First-principles data

* Y3Ag8 in C2/m: DFT-r2SCAN V/N 20.4 A^3/atom
* orthorhombic lithium triniobate (LiNb3O8) in Cmcm: DFT-r2SCAN V/N 14.5 A^3/atom; vs experimental value: LiNb3O8 (P21/c): volume = 11.40 Å³/atom (diffraction)
* antifluorite dipotassium selenide: r2SCAN+rVV10 V/N 37.0 A^3/atom; vs experimental value: volume = 37.69 Å³/atom (diffraction)
* rhombohedral Ir1 La8 Pt3 Te4 in R-3m: r2SCAN+rVV10 V/N 30.6 A^3/atom